Crystal  Symmetry  System  Theory  Remark  Average volume per atom [Å3/atom]  lab value
MnBi₂AlO₆  #146  -  r2SCAN meta-GGA  -  11.8  -
Li₂Si₃O₇  #57  -1.6% [100] uniaxial strain  HSE06 hybrid DFT  -  11.9  unstrained Li2Si3O7 (Pbcm): volume = 11.95 Å³/atom (298 K, diffraction)
AgIn₃As₂Te₂  #115  -  PET-OMat-S (machine-learned potential)  -  32.2  -
TiSi2O6  C2  +2.4% uniaxial strain along [010]  MACE-MPA-0 (machine-learned potential)  -  15.5  -
TiNb₃CN₃  #156  -2.4% [112̄0] uniaxial strain  r2SCAN meta-GGA  -  10.6  -
WMoS₂Te₂  #164  -  r²SCAN+D3(BJ)  -  21.4  -
Y₄Au₄SiGe₃  #8  (010) biaxial strain, ε = +2.4%  MACE-MPA-0 (machine-learned potential)  -  21.6  -
Fr₂HfH₆  #164  -  PET-MAD-S 1.6+D3(BJ) (machine-learned potential)  -  21.1  -
VSn₂PtS₈  #10  -1.2% [100] uniaxial strain  r²SCAN+rVV10  -  20.7  -
gamma-Cu₉In₄  -  -  r2SCAN meta-GGA  -  14.5  -
BaSrCaFeO₆  #129  -  PET-OMat-S (machine-learned potential)  -  14.0  -
NiVO4  C2/m  -  DFT (PBEsol)  doubtful  10.7  -
AgCuZn₄  #12  (100) biaxial strain, ε = -3%  r²SCAN+D3(BJ)  -  13.4  -
Ni₅Al  #123  -  DFT-LDA  -  10.5  -
ordered In₀.₇₅Ga₀.₂₅As  #166  -  MACE-MPA-0 (machine-learned potential)  -  22.3  -
Ta₅Ga₃  #140  -  r2SCAN meta-GGA  -  16.6  -
Hf2Ta3Si4  P21/c  -  r²SCAN+SOC  -  16.2  -
SrZn₃Ga  #107  -  PET-OMAD-S (machine-learned potential)  -  19.6  -
Ti₃Co₄Pt  #166  -  DFT (PBEsol)  -  12.4  -
CoCuP  #216  -  PET-OMat-S (machine-learned potential)  -  12.4  -
VMoAlGe3  Cm  -  MACE-MPA-0 (machine-learned potential)  -  15.1  -
Hg₃Zn₅S₆Te₂  #156  +0.5% [0001] uniaxial strain  MACE-MPA-0 (machine-learned potential)  -  25.0  -
Sr₂Ti₂Sb₂OF₂  #139  (001) biaxial strain, ε = -1%  DFT (PBEsol)  -  18.9  -
Mn₄CoAl₅  #123  (001) biaxial strain, ε = +1%  DFT (PBEsol)  -  12.5  -